With Boltzmann equation in r²SCAN+rVV10, we obtain for MoP2S2 (P3m1) (temperature: 300) an isotropic average of the lattice thermal conductivity tensor at 300 K (Boltzmann transport, r2SCAN meta-GGA) of 58.19 W/m-K, a vdW-corrected r2SCAN phonon thermal conductivity κph in the direction of poorest heat conduction at 300 K of 0.72 W/m-K, a r2SCAN Boltzmann-transport lattice thermal conductivity anisotropy (highest/lowest direction) at 300 K of 120.18, a r2SCAN+vdW average phonon linewidth-to-frequency ratio at 300 K of 0.3 % and a r2SCAN BTE coherent share of κ_lat at 300 K of 0.00 %.
Calculations on Te8S (C2) (temperature: 300) with Boltzmann equation in r²SCAN+rVV10 (remark: relaxed again to a b axis 6% shorter than its try's) yield an isotropic average of the lattice thermal conductivity tensor at 300 K (Boltzmann transport, r2SCAN meta-GGA) of 1.16 W/m-K, a lattice thermal conductivity along the least conductive direction at 300 K (BTE, r2SCAN) of 0.84 W/m-K, a r2SCAN Boltzmann-transport lattice thermal conductivity anisotropy (highest/lowest direction) at 300 K of 1.86, an average frequency-normalised phonon linewidth at 300 K (Boltzmann transport, r2SCAN) of 2.37 % and a r2SCAN BTE coherent share of κ_lat at 300 K of 8.13 %.
With Boltzmann equation in r²SCAN, we obtain for AlNbO3 (P-6m2) (temperature: 300) an isotropic average of the lattice thermal conductivity tensor at 300 K (Boltzmann transport, r2SCAN meta-GGA) of 45.50 W/m-K, a lattice thermal conductivity along the least conductive direction at 300 K (BTE, r2SCAN) of 24.02 W/m-K, a r2SCAN Boltzmann-transport lattice thermal conductivity anisotropy (highest/lowest direction) at 300 K of 2.34, an average frequency-normalised phonon linewidth at 300 K (Boltzmann transport, r2SCAN) of 1.11 % and a r2SCAN BTE coherent share of κ_lat at 300 K of 0.43 %.
Calculations on Be2TeSe (P-4m2) (temperature: 300) with Boltzmann equation in r²SCAN+rVV10 yield an isotropic average of the lattice thermal conductivity tensor at 300 K (Boltzmann transport, r2SCAN meta-GGA) of 49.76 W/m-K, a vdW-corrected r2SCAN phonon thermal conductivity κph in the direction of poorest heat conduction at 300 K of 41.3 W/m-K, a r2SCAN Boltzmann-transport lattice thermal conductivity anisotropy (highest/lowest direction) at 300 K of 1.31, an average frequency-normalised phonon linewidth at 300 K (Boltzmann transport, r2SCAN) of 0.29 % and a r2SCAN BTE coherent share of κ_lat at 300 K of 0.10 %.
With Boltzmann equation in r²SCAN, we obtain for Sn3Ta4O13 (R3) (temperature: 300) an isotropic average of the lattice thermal conductivity tensor at 300 K (Boltzmann transport, r2SCAN meta-GGA) of 1.33 W/m-K, a lattice thermal conductivity along the least conductive direction at 300 K (BTE, r2SCAN) of 1.09 W/m-K, a r2SCAN Boltzmann-transport lattice thermal conductivity anisotropy (highest/lowest direction) at 300 K of 1.33, an average frequency-normalised phonon broadening at 300 K at the r2SCAN level of 4.6 % and a r2SCAN BTE coherent share of κ_lat at 300 K of 36.87 %.
Calculations on gallium(III) selenide (C2/m) (temperature: 300) with Boltzmann equation in r²SCAN+rVV10 (remark: relaxed again to a c axis 13% shorter than its try's) yield an isotropic average of the lattice thermal conductivity tensor at 300 K (Boltzmann transport, r2SCAN meta-GGA) of 2.58 W/m-K, a lattice thermal conductivity along the least conductive direction at 300 K (BTE, r2SCAN) of 0.72 W/m-K, a r2SCAN Boltzmann-transport lattice thermal conductivity anisotropy (highest/lowest direction) at 300 K of 5.20, an average frequency-normalised phonon linewidth at 300 K (Boltzmann transport, r2SCAN) of 1.37 % and a r2SCAN BTE coherent share of κ_lat at 300 K of 2.80 %. Measurements on Ga2Se3 (phase not stated) find a thermal conductivity of 0.5 W/(m K) (298 K).
With Boltzmann equation in r²SCAN, we obtain for argutite (germanium dioxide) (temperature: 300) an isotropic average of the lattice thermal conductivity tensor at 300 K (Boltzmann transport, r2SCAN meta-GGA) of 46.76 W/m-K, a lattice thermal conductivity along the least conductive direction at 300 K (BTE, r2SCAN) of 39.02 W/m-K, a r2SCAN Boltzmann-transport lattice thermal conductivity anisotropy (highest/lowest direction) at 300 K of 1.60, an average frequency-normalised phonon linewidth at 300 K (Boltzmann transport, r2SCAN) of 0.86 % and a r2SCAN BTE coherent share of κ_lat at 300 K of 0.56 %. Experiment gives GeO2 (P42/mnm) a thermal conductivity of 52.9 W/(m K) (film, 1100 nm, along c, 300 K, time-domain thermoreflectance).
Calculations on Zn3BeSe4 (P-43m) (temperature: 300) with Boltzmann equation in r²SCAN+rVV10 yield an isotropic average of the lattice thermal conductivity tensor at 300 K (Boltzmann transport, r2SCAN meta-GGA) of 16.45 W/m-K, a vdW-corrected r2SCAN phonon thermal conductivity κph in the direction of poorest heat conduction at 300 K of 16.5 W/m-K, a r2SCAN Boltzmann-transport lattice thermal conductivity anisotropy (highest/lowest direction) at 300 K of 1.00, an average frequency-normalised phonon linewidth at 300 K (Boltzmann transport, r2SCAN) of 0.63 % and a r2SCAN BTE coherent share of κ_lat at 300 K of 0.95 %.
Calculations on PbSnSe2 (P21/c) (temperature: 300) with Boltzmann equation in r²SCAN+rVV10 yield an isotropic average of the lattice thermal conductivity tensor at 300 K (Boltzmann transport, r2SCAN meta-GGA) of 1.02 W/m-K, a lattice thermal conductivity along the least conductive direction at 300 K (BTE, r2SCAN) of 0.59 W/m-K, a r2SCAN Boltzmann-transport lattice thermal conductivity anisotropy (highest/lowest direction) at 300 K of 2.37, an average frequency-normalised phonon linewidth at 300 K (Boltzmann transport, r2SCAN) of 2.90 % and a r2SCAN BTE coherent share of κ_lat at 300 K of 10.45 %.
With Boltzmann equation in r²SCAN, we obtain for ScSbO4 (I41md) (temperature: 300) an isotropic average of the lattice thermal conductivity tensor at 300 K (Boltzmann transport, r2SCAN meta-GGA) of 19.64 W/m-K, a lattice thermal conductivity along the least conductive direction at 300 K (BTE, r2SCAN) of 18.42 W/m-K, a r2SCAN Boltzmann-transport lattice thermal conductivity anisotropy (highest/lowest direction) at 300 K of 1.20, an average frequency-normalised phonon linewidth at 300 K (Boltzmann transport, r2SCAN) of 1.09 % and a r2SCAN BTE coherent share of κ_lat at 300 K of 2.04 %.
With Boltzmann equation in r²SCAN, we obtain for aluminum antimonate (Cmmm) (temperature: 300) an isotropic average of the lattice thermal conductivity tensor at 300 K (Boltzmann transport, r2SCAN meta-GGA) of 43.95 W/m-K, a lattice thermal conductivity along the least conductive direction at 300 K (BTE, r2SCAN) of 27.74 W/m-K, a r2SCAN Boltzmann-transport lattice thermal conductivity anisotropy (highest/lowest direction) at 300 K of 2.11, an average frequency-normalised phonon linewidth at 300 K (Boltzmann transport, r2SCAN) of 0.76 % and a r2SCAN BTE coherent share of κ_lat at 300 K of 0.62 %.
With Boltzmann equation in r²SCAN, we obtain for zircon-type tantalum borate (temperature: 300) an isotropic average of the lattice thermal conductivity tensor at 300 K (Boltzmann transport, r2SCAN meta-GGA) of 46.14 W/m-K, a lattice thermal conductivity along the least conductive direction at 300 K (BTE, r2SCAN) of 43.16 W/m-K, a r2SCAN Boltzmann-transport lattice thermal conductivity anisotropy (highest/lowest direction) at 300 K of 1.21, an average frequency-normalised phonon linewidth at 300 K (Boltzmann transport, r2SCAN) of 0.65 % and a r2SCAN BTE coherent share of κ_lat at 300 K of 0.99 %.